Calculated properties

Compound	Symmetry	Case	Functional	Remark	Result	observed
Zn6GeO8	P-42m	-	r2SCAN meta-GGA	-	shear modulus G 38 GPa; Young's modulus 104 GPa	-
FeSn2SbO8	P2	-	r²SCAN+U	-	average volume per atom 11.4 Å³ per atom	-
ScAlO3	C2/m	-	HSE06 hybrid DFT	-	calculated band gap Eg 6.12 eV	-
ThNpO4	P4/mmm	-	r²SCAN+U	-	mass density 10.51 g/cm3; energy relative to the most stable decomposition products 13 meV per atom	-
Cs2AgSbSe4	P-1	-	r²SCAN+rVV10	-	average volume per atom 34.2 Å³ per atom	-
Mg2TaAlB8	P6/mmm	-	r2SCAN meta-GGA	-	shear modulus G 159 GPa; Young's modulus 375 GPa	-
LiAg2VS4	Pmn2_1	-	r2SCAN meta-GGA	-	bulk elastic modulus 44 GPa	-
Pd7Te3	C2/m	-	r2SCAN meta-GGA	-	bulk elastic modulus 108 GPa	-
PtSb2Se5	R-3m	-	HSEsol	-	average volume per atom 24.7 Å³ per atom	-
Pd5AgHg2 (112) surface	I4/mmm	-	r2SCAN meta-GGA	-	γ_surf 1.33 J m⁻²	-
LiCuInI3	Cmcm	gap: HSE06, wavelength: 193, period: 100, width: 30, height: 150	an index that was given by hand	with an index that was given by hand	WGP extinction ratio at 193 nm 49.1 dB; transmission of the wire grid at 193 nm 28 %; film refractive index at 193 nm 2.21; Im(ñ) of the film at 193 nm 1.13	-
Y2O2S (yttrium oxysulfide)	P6_3/mmc	-	HSE06 hybrid DFT	-	average volume per atom 16.4 Å³ per atom	-
MgNi2Ga	P6_3/mmc	no spin	r2SCAN meta-GGA	-	mass density 6.37 g/cm3; cohesive energy per atom 3.73 eV atom⁻¹; density of states at the Fermi level 0.514 per eV per atom	-
CaO2 (calcium peroxide)	Immm	-	HSE06, on the structure from r²SCAN, of the electrons alone, at long wavelengths	-	birefringence Δn calculated with HSE06 0.193; n (HSE06) 1.705	CaO2 (tetragonal, I4/mmm): refractive index 1.895 (at 589 nm)
CdI2-type rhodium ditelluride	-	-	r²SCAN+rVV10	-	ΔHf -0.44 eV atom⁻¹	-
Cd4Te3S	Pmm2	-	phonons at Γ and the response to a field (r²SCAN+rVV10)	-	total (electronic + ionic) dielectric constant passed to AMSET 10.5; effective polar optical phonon energy 24 meV	-
GeN2S2O8F6	C2/m	-	the Bethe-Salpeter equation for an X-ray absorption spectrum (on r²SCAN's bands)	-	N K-edge XANES first-peak cross section (BSE) 15.5 Mb	-
LiBa4AgRe2N8	Pm	-	r2SCAN meta-GGA	-	ΔHf -0.85 eV atom⁻¹	-
NaInSb2	P-42_1m	temperature: 600, bands: hse06, carriers: holes, doping: 19	strained cells' stresses (r²SCAN+rVV10)	-	input longitudinal modulus for the AMSET calculation 41 GPa	-
Ca3Hg3Sb4	Cm	-	r2SCAN meta-GGA	-	magnetic moment 0.00 μB/atom	-
Ca2MgIrO6	P2_1/c	-	r²SCAN, quasi-harmonic to first order	-	r²SCAN orientation-averaged coefficient of linear thermal expansion at 300 K 9.4 ppm/°C; linear thermal expansivity α averaged from 300 K to 1000 K using the r2SCAN meta-GGA 11.0 ppm/°C; thermodynamic Gruneisen parameter γth at T = 300 K from the r2SCAN meta-GGA 1.45; isochoric temperature derivative of pressure at 300 K from r2SCAN 4.03 MPa/K	-
SnGeTeSe	R3m	-	r²SCAN+rVV10	-	ΔHf -0.23 eV atom⁻¹	-
AgInTe2	I-42d	-	r2SCAN meta-GGA	-	average volume per atom 34.1 Å³ per atom	volume 33.02 Å³/atom (diffraction)
LiZr2Ir2CuSn2	R3m	-	HSE06 hybrid DFT	-	calculated direct gap Eg^dir 1.03 eV	-
AcP (actinium phosphide)	Fm-3m	temperature: 300, bands: hse06, carriers: electrons, doping: 19	strained cells' levels (r²SCAN, without spin-orbit coupling)	-	electron deformation potential 5.4 eV	-
Ba2Cu2O5	Pna2_1	-	r²SCAN+U	-	ΔHf -1.74 eV atom⁻¹	-
Y3Se4	Pm-3m	-	r²SCAN+rVV10	-	unscreened plasma frequency along a 3.73 eV; plasma frequency ωp along b 3.73 eV; ħω_p,c 3.73 eV; maximum plasma frequency over all directions 3.73 eV	-
ZnBeSe2	I-42d	temperature: 300	Boltzmann equation in r²SCAN+rVV10	-	isotropic average of the lattice thermal conductivity tensor at 300 K (Boltzmann transport, r2SCAN meta-GGA) 18.61 W/(m·K); smallest principal value of the lattice thermal conductivity tensor at 300 K from r²SCAN with van der Waals interactions 18.2 W/(m·K); max/min LTC anisotropy at 300 K (DFT-r2SCAN + BTE) 1.03; mean relative spectral width of the phonon modes at 300 K from Boltzmann transport theory at the r²SCAN level 0.50 %; off-diagonal share of the lattice thermal conductivity at 300 K from r2SCAN Boltzmann transport 0.92 %	-
Li2Mg2Zr2Ir2Sn3	P3m1	no spin	r²SCANh	-	ΔHf -0.63 eV atom⁻¹	-
RbKPdP2	Cmc2_1	-	r²SCAN+rVV10	-	calculated band gap Eg 0.39 eV	-
Be4Al7CrO16	Pm	-	r²SCAN+U	-	average volume per atom 8.2 Å³ per atom	-
Li3Hg5Bi	P-62m	(10-10) surface	DFT (PBEsol)	-	work function φ 4.10 eV	-